Computed values

Ca2Cu2Ga [Immm], (100) surface
functional: PBEsol
γ_surf: 0.76 J/m2

CoLa2 [Pnma]
functional: r2SCAN
weighted surface energy of the Wulff shape: 0.80 J/m2
area fraction of the dominant facet family in the Wulff shape: 20 %
flatness of the Wulff construction: 1.06
elongation of the equilibrium crystal shape: 1.18
Wulff shape sphericity Ψ: 0.94
5 nm particle formation energy: 0.141 eV/atom

Be10Ge3Te16 [P-43n], (211) surface
functional: r2SCAN+rVV10
remark: may be polar
γ_surf: 0.67 J/m2

La3Zn3Ge2SbO14 [P321], (10-12) surface
functional: r2SCAN
γ_surf: 1.40 J/m2

OsTaB [Pnma], (210) slab
functional: r2SCAN
γ_surf: 2.33 J/m2

CuCaSrH5 [Ama2]
functional: r2SCAN+rVV10
formation enthalpy: -0.54 eV/atom

In2Ag2TeSe3 [C2]
functional: r2SCANh
magnetic moment per atom: 0.00 μB per atom

NbSe2I2 [C2/m]
functional: r2SCAN+rVV10
formation enthalpy: -0.68 eV/atom

Sc15GdBa16O40 [Pm]
functional: r2SCAN
bulk modulus B: 106 GPa

ReTa7Gd8O32 [C2]
functional: r2SCAN
remark: the magnetic order is undecided
magnetic moment per atom: 0.04 μB per atom

RuCa27C26Se9 [P3m1]
functional: B3LYP
volume per atom: 19.7 Å3/atom

bixbyite dysprosium oxide
functional: r2SCAN
bulk modulus B: 156 GPa
experiment: bulk modulus = 144 GPa (powder, sonic resonance)

Nb2TaO6 [P42/mnm], (110) slab
functional: PBEsol
E_vac − EF: 4.03 eV

Be3GePN5 [C2], (10-3) slab
functional: r2SCAN
ionization potential: 6.01 eV

TiCu2Cl6 [P-1]
functional: r2SCAN+rVV10
shear modulus G: 15 GPa
elastic modulus (E): 38 GPa

PtNi2P [Cmcm], (112) slab, slab: large
functional: r2SCAN
ΔE_ads(H2O) at the r²SCAN level: -0.70 eV
ΔE_ads(NH3) at the r²SCAN level: -1.15 eV
H2O adsorption energy minus NH3 adsorption energy with the r2SCAN meta-GGA functional: 0.44 eV